First-principles data

We ran HSE06 hybrid DFT on Gd2SiO5 in P21/c and found that its calculated band gap is 6.52 eV. Experimentally, it has a band gap of 5.95 eV (monoclinic, single crystal).
We ran r2SCAN meta-GGA on In4SnSe4 in Pa-3 and found that its ρ_calc is 5.52 g/cc, its signed distance to the hull of all other phases (positive above) is -9 meV per atom and its cohesive energy is 3.17 eV atom⁻¹.
When Rb₃FeS₃ in Cmce is calculated with r2SCAN meta-GGA, the formation energy per atom is -1.19 eV atom⁻¹.
We ran r2SCAN meta-GGA on Hf₂ZrSi₂ in Pmc2₁ and found that its cell volume per atom is 18.2 Å^3/atom.
When BiInTe in Pnma is calculated with r2SCAN meta-GGA, the high-frequency dielectric constant ε_∞ (r2SCAN) is 13.32.
We ran r2SCAN meta-GGA on a dilute Cu solute in Hf3Co in Cmcm and found that its Cu solution energy E_sol is -0.29 eV, its Cu dissolution enthalpy under solute-saturated conditions is 0.17 eV, its volume change per Cu solute atom is 1.4 Å3 and its ΔH_sol(saturation) − ΔH_sol(elemental reference) is 0.46 eV.
When Al₂AsSe in P4/mmm is calculated with r2SCAN meta-GGA, the cell volume per atom is 18.9 Å^3/atom.
When LaNi₅Zn₇ in Imm2 is calculated with r2SCAN meta-GGA, the formation energy per atom is -0.26 eV atom⁻¹.
We ran r2SCAN+U on the Na₆Ni₃MnSb₂O₁₂ (1 3 1) surface in P2 and found that its surface energy γ is 0.90 J/m^2.
We ran OFR2 on Pd3Cu in I4/mmm and found that its magnetic moment per atom is 0.00 μ_B/atom.
When a neutral C vacancy in Nb2C in Pnma (C-rich) is calculated with r2SCAN meta-GGA, the ΔE_f is 3.18 eV.
When Sr₃Ag₃Cd₂ in Cmcm is calculated with r2SCAN meta-GGA, the ρ_calc is 5.89 g/cc, the signed distance to the hull of all other phases (positive above) is 13 meV per atom, the cohesive energy is 2.33 eV atom⁻¹ and the Fermi-level density of states is 0.58 per eV per atom.
We ran DFT (PBEsol) on the Ru₇B₃ (10-11) surface in P6₃mc and found that its surface energy γ is 3.11 J/m^2.
When Ti3GeO8 in P2/m is calculated with r2SCAN meta-GGA, the hole self-trapping energy is 0.143 eV and the self-trapped hole (STH) level above E_v is 0.90 eV.
We ran r2SCAN+U on iseite (Mn₂Mo₃O₈) and found that its formation energy per atom is -1.96 eV atom⁻¹.
When Hg₇Zn₂₄GeSe₃₂ in Cm is calculated with HSEsol, the formation energy per atom is -0.70 eV atom⁻¹.
When WFeB in Pnma is calculated with r2SCAN meta-GGA, the max. atomic moment is 2.00 μ_B, the magnetisation μ_0M is 0.00 T, the absolute DOS spin polarization at E_F is 0.00 % and the ferromagnetic stabilization energy relative to the lowest competing magnetic order is -65 meV per magnetic atom. In experiments on it, the ordered moment is 0.8 μB (for Fe, 8 K, neutron powder diffraction).
When the CdInPS (01-18) surface in R3m is calculated with r2SCAN+rVV10, the semilocal EA is 4.55 eV and the semilocal IP is 5.69 eV.
When Cr₂GaC in P6₃/mmc is calculated with r2SCAN meta-GGA, the shear modulus G is 95 GPa and the Young's modulus is 234 GPa.
When the Ta₃Rh (1 1 0) surface in Pm-3n is calculated with DFT (PBEsol), the surface energy γ is 3.17 J/m^2.
When the (101) surface of Ni2HfSi in Pnma is calculated with r2SCAN meta-GGA (remark: on (101), S nearest to Hf and Ni, H to Si), the r2SCAN activation energy for dissociation of adsorbed H₂S is 0.20 eV and the transition-state energy E_TS for dissociative adsorption of H₂S (r²SCAN) is -0.806 eV.
When the (110) surface of Nb2Pd3Se8 in Pbam is calculated with the study of adsorption in HSE06+D4 (starting from r2SCAN+rVV10's structures), the ΔE_ads(CO) at the HSE06-D4 level is -0.75 eV.
We ran evGW0 on AlGeSe in R-3m and found that its calculated band gap is 1.76 eV.
We ran r2SCAN meta-GGA on the (110) surface of CuInSnS4 in Imma and found that its surface energy γ is 0.47 J/m^2.
We ran r2SCAN+rVV10 on Na₁₂Cd₇In in R-3 and found that its elongation of the Wulff polyhedron is 1.27, its degree of flatness of the equilibrium particle shape is 1, its surface energy weighted by Wulff facet area fractions is 0.40 J/m^2, its formation energy at a particle size of 5 nm is 0.039 eV atom⁻¹ and its sphericity of the Wulff shape is 0.94.
When InAlO₃ in P6₃/mmc (gap: HSE06, wavelength: 589, thickness: 500) is calculated with r2SCAN with independent particles and HSE06's gap, the polarization anisotropy of the absorption onset is 0.69 eV, the abs. coeff. (589 nm) is 0.00 per μm, the photovoltaic efficiency limit for an absorber thickness of 500 nm is 0.0 %, the electronic contribution to the relative permittivity at the independent-particle level is 3.41 and the Abbe value is 44.0.
We ran r2SCAN+rVV10, against HSE06's band edges on silver at an interstitial site (Agᵢ) in Sr₃PdAs₂ in Pnma and found that its donor ionisation energy (E_C − E_D) is 0.14 eV and its depth of the defect's deepest level from the nearer band edge is 0.14 eV.
When Ti₂CuN in Cmcm is calculated with r2SCAN meta-GGA, the magnetic moment per atom is 0.00 μ_B/atom.
When the (01-1) surface of Pd13B2 in P-1 is calculated with r2SCAN meta-GGA, the surface energy γ is 1.70 J/m^2.
When the (11-20) surface of ZnAlSbTe in R3m is calculated with RPBE, the E_ad of H using RPBE is 0.46 eV.
We ran r2SCAN+U on Ba₃Hf₂O₇ in I4/mmm and found that its shear modulus G is 75 GPa and its Young's modulus is 189 GPa.
We ran r2SCAN+rVV10 on the NbGaGe (1 1 1) surface in Fdd2 and found that its surface energy γ is 1.86 J/m^2.